Simulation summary

SrMg2Ir4Si4 in I-42m, -3% uniaxial strain along [100], other dimensions held / r2SCAN meta-GGA / average nearest-neighbour interatomic distance: 2.437 angstrom / shortest Si nearest-neighbour distance: 2.261 angstrom / maximum first-shell bond length around silicon: 2.431 angstrom
WSi8 in I4/mmm / r2SCAN meta-GGA / E_f: 0.53 eV atom⁻¹
Mo8Ir in I4/mmm / PET-OMat-S (machine-learned potential) / G_Hill: 86.59 GPa / isotropic Young's modulus in the Voigt–Reuss–Hill (VRH) scheme: 232.8 GPa / C11: 371.0 GPa / C12: 182.8 GPa / C13: 192.7 GPa / C33: 366.7 GPa
chalcopyrite copper aluminium disulphide in I-42d, (110) in-plane biaxial strain of +1% / GLLB-SC / calculated direct gap E_g,dir: 3.778 eV; vs measured: unstrained CuAlS2 (I-42d): band gap 3.5 eV (optical absorption and thermoreflectance)
V2NbIr3 in P4/mmm / SevenNet-0 (machine-learned potential) / frequency of the lowest Γ-point optical mode (negative values denote imaginary frequencies): 52.32 cm⁻¹
MnCu2Ga in P4/mmm / GGA-PBEsol (remark: not the ground state; doubtful: it relaxed to a cell whose proportions differ from the given one's by over 8%) / net spin moment: 0.59 μ_B/atom
Mg3Pt2In2 in R-3m / GGA-PBEsol / V/N: 18.9 Å³/atom
KHgF3 in Pm-3m / HSE06 hybrid DFT / Poisson's ratio ν_H in the Hill approximation: 0.383 / longitudinal wave velocity of the polycrystalline aggregate: 3.790 km/s / polycrystalline transverse sound velocity: 1.649 km/s / Debye temperature from elastic constants: 208.9 K
Sc4SiGeS2 in Cmmm / PET-MAD-S 1.6 (machine-learned potential) (remark: without LO-TO splitting) / highest-frequency Γ mode without LO–TO splitting: 335 cm⁻¹
Al2B3N5 in I-4m2 / revTPSS / calculated VBM–CBM gap: 2.42 eV
In2HfBr5I in I4mm / DFT-LDA (remark: doubtful: it includes the strain energy of another functional's geometry) / E_f: -1.27 eV atom⁻¹
Zr6C3N2 in C2/m / BEEF-vdW / near-Fermi-level density of states (DOS, window half-width ≈ 0.4 eV): 0.316 states/eV per atom
La3Rh2NiSn3 in P-62m / GGA-PBEsol / near-Fermi-level density of states (DOS, window half-width ≈ 0.2 eV): 0.584 states/eV per atom / G_Hill: 43.85 GPa / isotropic Young's modulus in the Voigt–Reuss–Hill (VRH) scheme: 114.9 GPa / C11: 148.7 GPa / C12: 70.98 GPa / C13: 77.88 GPa
Ag2HfSO6 in Fm-3m, at 10 gigapascals / HSE06 hybrid DFT / calculated direct gap E_g,dir: 4.633 eV / harmonic mean of the directional hole effective masses: 2.523 m_0
Al2Ga2S5Se in C2, +0.75% biaxial strain in the (001) plane / GGA-PBEsol / V/N: 18.2 Å³/atom
La2NiSi3 in P-62m / PET-OMat-S (machine-learned potential) / C44: 33.00 GPa / Poisson's ratio ν_H in the Hill approximation: 0.339 / longitudinal wave velocity of the polycrystalline aggregate: 4.539 km/s / polycrystalline transverse sound velocity: 2.239 km/s / Debye temperature from elastic constants: 272.7 K
MgK2SiSe4 in I-42m / CAM-B3LYP / V/N: 31.6 Å³/atom
TaSnSSe3 in P3m1 / DFT-LDA / near-Fermi-level density of states (DOS, window half-width ≈ 0.2 eV): 0.386 states/eV per atom
C6H16O4P2 in P-1 / HSE06+D3 / lattice parameter a: 4.937 angstrom / b: 6.239 angstrom / lattice constant c: 8.820 angstrom / volumetric mass density: 1.449 g/cc / average nearest-neighbour interatomic distance: 1.117 angstrom / shortest C nearest-neighbour distance: 1.092 angstrom; vs measured: a = 5.109, b = 6.242, c = 8.88 Å (single crystal, 294.2 K, single-crystal X-ray diffraction, on the paper's own axes)
Mo3Se4Te2 in P3m1 / optB88-vdW / calculated direct gap E_g,dir: 0.641 eV
RbAgC2 in P42/mmc / TASK / m_e*: 0.40 m_0
indium monobismuthide in P4/nmm, uniaxial strain ∥ [110]: +2% / r²SCAN+rVV10 (remark: doubtful: the k-mesh, or the interpolation on it, may be too coarse) / near-Fermi-level density of states (DOS, window half-width ≈ 0.2 eV): 0.232 states/eV per atom / mean carrier speed at the Fermi energy: 6.146 10⁵ m/s
CaLaPt2Ni6B2 in P6/mmm / MN15-L / near-Fermi-level density of states (DOS, window half-width ≈ 0.4 eV): 0.396 states/eV per atom
YGe3 in I4/mmm, on the lattice of YSi3 / MACE-MPA-0 (machine-learned potential) / incompressibility: 164 GPa